{"compound": "GaIn2AlN4", "space_group": "I4/mmm", "method": "MACE-MPA-0 (machine-learned potential)", "cell volume per atom [Å^3/atom]": 11.3}
{"compound": "RhGe4", "space_group": "P3121", "method": "BEEF-vdW", "cell volume per atom [Å^3/atom]": 18.3}
{"compound": "ordered NiGe0.5Si0.5", "space_group": "Pmc2_1", "method": "r2SCAN meta-GGA", "cell volume per atom [Å^3/atom]": 12.6}
{"compound": "CdH12TeO9", "space_group": "R3", "system": "pressurized to 1.5 GPa", "method": "DFT (PBEsol)", "cell volume per atom [Å^3/atom]": 8.8}
{"compound": "Y4CoNi3Sn2", "space_group": "Cm", "system": "-1.5% biaxial strain in the (010) plane", "method": "DFT (PBEsol)", "cell volume per atom [Å^3/atom]": 19.3}
{"compound": "Sc3Ni", "space_group": "Cmcm", "method": "r2SCAN meta-GGA", "cell volume per atom [Å^3/atom]": 20.8}
{"compound": "Y2Cu4Bi5", "space_group": "I4/mmm", "method": "r2SCAN meta-GGA", "cell volume per atom [Å^3/atom]": 23.4}
{"compound": "Co6HfTaTiSi6", "space_group": "Fmm2", "system": "pressurized to 5 GPa", "method": "PET-OMat-S (machine-learned potential)", "cell volume per atom [Å^3/atom]": 12.7}
{"compound": "ScZn3AlO6", "space_group": "R3m", "method": "r2SCAN meta-GGA", "cell volume per atom [Å^3/atom]": 11.2}
{"compound": "MgZrN2", "space_group": "I41/amd", "method": "PET-MAD-S 1.6 (machine-learned potential)", "cell volume per atom [Å^3/atom]": 11.4}
{"compound": "Fe4Pt6CoNi", "space_group": "P4/mmm", "system": "pressurized to 8 GPa", "method": "DFT (PBEsol)", "cell volume per atom [Å^3/atom]": 12.8}
{"compound": "metacinnabar (HgS)", "method": "r2SCAN+D3(BJ)", "remark": "doubtful", "cell volume per atom [Å^3/atom]": 25.8, "observed": "volume = 25.05 Å³/atom (diffraction)"}
{"compound": "Ru3IrGa4", "space_group": "R-3m", "method": "r2SCAN meta-GGA", "cell volume per atom [Å^3/atom]": 13.6}
{"compound": "SrPtH4", "space_group": "Immm", "method": "HISS", "cell volume per atom [Å^3/atom]": 12.3}
{"compound": "C34H28N4", "space_group": "C2/m", "system": "pressurized to 1.5 GPa", "method": "HSE06+D3(BJ)", "cell volume per atom [Å^3/atom]": 8.8, "observed": "C34H28N4 (C2/m) at ambient pressure: volume = 10.25 Å³/atom (296 K, diffraction)"}
{"compound": "AgSc4AlSe8", "space_group": "P-42m", "method": "SevenNet-l3i5 (machine-learned potential)", "cell volume per atom [Å^3/atom]": 30.7}
{"compound": "MoCuAl2", "space_group": "P4/mmm", "system": "-1.2% biaxial strain in the (100) plane", "method": "DFT (PBEsol)", "cell volume per atom [Å^3/atom]": 13.7}
{"compound": "alpha′-Ag3In", "space_group": "Pm-3m", "system": "+1.2% strain applied along the [110] axis", "method": "vdW-DF-cx", "cell volume per atom [Å^3/atom]": 18.2, "observed": "unstrained Ag3In (Pm-3m): volume = 17.79 Å³/atom (diffraction)"}
{"compound": "MnGaSn", "space_group": "I4/mmm", "system": "AFM, alternating (100) planes", "method": "DFT (PBEsol)", "cell volume per atom [Å^3/atom]": 17.5}
{"compound": "Ge5Si4C", "space_group": "Imm2", "method": "r2SCAN meta-GGA", "cell volume per atom [Å^3/atom]": 19.2}
{"compound": "Mg2CuInS4", "space_group": "I-42m", "method": "HSE06 hybrid DFT", "cell volume per atom [Å^3/atom]": 22.2}
{"compound": "Cu3P", "space_group": "Pm-3m", "method": "MACE-MPA-0 (machine-learned potential)", "cell volume per atom [Å^3/atom]": 20.8, "observed": "Cu3P (P63cm): volume = 12.61 Å³/atom (diffraction)"}
{"compound": "Ge2Ga2Te5", "space_group": "P-3m1", "system": "ε_biax = -1% in the (0001) plane", "method": "r2SCAN+rVV10", "cell volume per atom [Å^3/atom]": 26.6}
{"compound": "Re3Se2Te4", "space_group": "P3m1", "method": "rev-vdW-DF2", "cell volume per atom [Å^3/atom]": 24.7}
{"compound": "La2Cu2AlGa5", "space_group": "Amm2", "system": "-2.4% uniaxial strain along [001]", "method": "DFT (PBEsol)", "cell volume per atom [Å^3/atom]": 18.6}
{"compound": "V6TaMn", "space_group": "Cmmm", "method": "PET-OMat-S (machine-learned potential)", "cell volume per atom [Å^3/atom]": 13.7}
{"compound": "Y2CoAgO6", "space_group": "R-3", "method": "PET-OMat-S (machine-learned potential)", "cell volume per atom [Å^3/atom]": 12.1}
{"compound": "CsNa2Bi", "space_group": "R-3m", "method": "r2SCAN meta-GGA", "cell volume per atom [Å^3/atom]": 41.1}
{"compound": "Ba2AgAuTe2F2", "space_group": "P-4m2", "method": "DFT-LDA", "cell volume per atom [Å^3/atom]": 22.8}
{"compound": "ordered BaZn3.5Cd0.5", "space_group": "P-4m2", "system": "+2% strain applied along the [110] axis", "method": "r2SCAN meta-GGA", "cell volume per atom [Å^3/atom]": 22.8}
{"compound": "MgPb2ZnTe4", "space_group": "Pmm2", "method": "DFT (PBEsol)", "cell volume per atom [Å^3/atom]": 37.7}
{"compound": "ordered Mg0.25Cd0.75Po", "space_group": "P-43m", "method": "DFT (PBEsol)", "cell volume per atom [Å^3/atom]": 37.2}